First-principles data

| crystal | symmetry | system | method | remark | result | experimental value |
|---|---|---|---|---|---|---|
| YSc4N5 | I4/m | - | r2SCAN+D3(BJ)-ATM | - | volume 12.0 Å³/atom | - |
| MgZr2TiBi2 | Immm | +2% biaxial strain in the (001) plane | MACE-MPA-0 (machine-learned potential) | doubtful: it relaxed to a cell whose proportions differ from the given one's by over 8% | volume 23.2 Å³/atom | - |
| Nb5Si3 | #140 | - | r2SCAN+rVV10 | doubtful: it includes the strain energy of another functional's geometry | formation energy -0.74 eV/atom | formation enthalpy = -485.3 kJ/mol (298 K) |
| PbAl2ZrO6 | #123 | lattice parameters set to BaAl2ZrO6 values | DFT (PBEsol) | - | electron effective mass 0.68 m_e | - |
| KH2N | #138 | - | MACE-MPA-0+D3(BJ) (machine-learned potential) | - | volume 12.9 Å³/atom | KH2N (P21/m): volume = 13.86 Å³/atom (diffraction) |
| Al4As3PO16 | #82 | - | DFT-LDA | - | electron effective mass 0.64 m_e | - |
| GaAl2As3 | P3m1 | -1% biaxial strain in the (11-20) plane | r2SCAN meta-GGA | - | strain normal to the (11-20) plane 0.581 % | - |
| In2AlP3 | #156 | - | GLLB-SC | - | hole mass (harmonic mean over directions) 0.254 m_e | - |
| PtFeNi6 | Cmmm | - | DFT-LDA | - | magnetic moment 0.80 μB/atom | - |
| ZrSe2 | Fm-3m | - | PET-OMAD-S (machine-learned potential) | - | volume 22.9 Å³/atom | - |
| Sr2V6O13 | #8 | - | PBE+U | - | lattice constant a 14.83 Å; lattice constant b 3.962 Å; lattice constant c 9.096 Å; β of the conventional cell 97.70 ° | - |
| alpha-HgI2 | - | -2.4% (001) biaxial strain | PBE+D3(BJ) | - | calculated band gap 1.10 eV | unstrained HgI2 (P42/nmc): band gap = 2.13 eV (300 K) |
| W4SeS7 | #8 | -2.4% biaxial strain parallel to (100), zero out-of-plane strain | DFT (PBE) | doubtful | electron effective mass 0.42 m_e | - |
| stannite Cu2ZnSiTe4 | #121 | - | r2SCAN meta-GGA | - | calculated band gap 0.50 eV | band gap = 1.47 eV (stannite, 300 K, direct) |
| Bi2O2Se | #139 | - | DFT (PBE) | - | formation energy -0.92 eV/atom | formation enthalpy = -438 kJ/mol (give or take 0.035, at 298 K, from decomposition pressures) |
| TiTaRu2 | #123 | +2% biaxial strain parallel to (110), zero out-of-plane strain | DFT (PBEsol) | - | density of states within about 0.2 eV of the Fermi level 0.826 states/eV per atom; mean Fermi velocity 3.415 10⁵ m/s; energy relative to the unstrained cell 17.68 meV/atom; mean in-plane stress, positive in tension 10.01 GPa | - |
| SnSi3 | #5 | - | r2SCAN+rVV10 | doubtful: it includes the strain energy of another functional's geometry | formation energy 0.27 eV/atom | - |
| HfLu | P-6m2 | - | DFT (PBEsol) | - | density of states within about 0.2 eV of the Fermi level 1.274 states/eV per atom; mean Fermi velocity 2.773 10⁵ m/s | - |
| In2SeS | - | free-standing 2D crystal, +3% equibiaxial in-plane strain | CHGNet 0.3.0 (machine-learned potential) | - | energy relative to the unstrained cell 5.569 meV/atom; mean in-plane stress, positive in tension 0.764 N/m | - |
| CaZn2 | P63/mmc | - | DFT (PBE) | - | volume 20.3 Å³/atom | - |
| CuPdNiGa | #216 | - | DFT (PBE) | - | density of states within about 0.2 eV of the Fermi level 0.543 states/eV per atom; mean Fermi velocity 5.538 10⁵ m/s | - |
| Fe | #225 | - | DFT (PBE) | doubtful | bulk modulus 286 GPa | Fe (bcc, Im-3m): bulk modulus = 169.8 GPa |
| Si8C7Ge | Pm | +1% biaxial strain in the (001) plane | PBE+D3(BJ) | - | density of states within about 0.4 eV of the Fermi level 0.080 states/eV per atom | - |
| GdPt5 | #191 | - | PET-OMat-S (machine-learned potential) | - | elastic constant C44 75.67 GPa; Poisson's ratio (Hill average) 0.313; longitudinal speed of sound in a polycrystal 4.078 km/s; transverse speed of sound in a polycrystal 2.129 km/s; elastic Debye temperature 268.3 K | - |
| TaMoN2 | #187 | - | MS2 | - | density of states within about 0.2 eV of the Fermi level 0.459 states/eV per atom; mean Fermi velocity 4.642 10⁵ m/s | - |
| ZrW3C4 | #166 | - | r2SCAN meta-GGA | - | bulk modulus 340 GPa | - |
| InGa4As5 | #44 | +2% (001) biaxial strain | DFT (PBE) | - | longest distance from In to its first shell of neighbours 2.681 Å; strain normal to the (001) plane -1.812 % | - |
| CaAl2Si2-type BaCd2As2 | - | - | vdW-DF | - | bulk modulus 40 GPa | - |
| Pb2HfSnO6 | #107 | - | DFT-LDA | - | electron effective mass 0.32 m_e | - |
| Be2Zn2S3Se | #156 | - | PET-OMat-S (machine-learned potential) | - | volume 18.1 Å³/atom | - |
| SnZr2SiO8 | #35 | - | rigid-ion Morse (force field) | - | bulk modulus 255 GPa | - |
| GeSe2 | - | free-standing 2D crystal | rev-vdW-DF2 | - | work function 5.63 eV | - |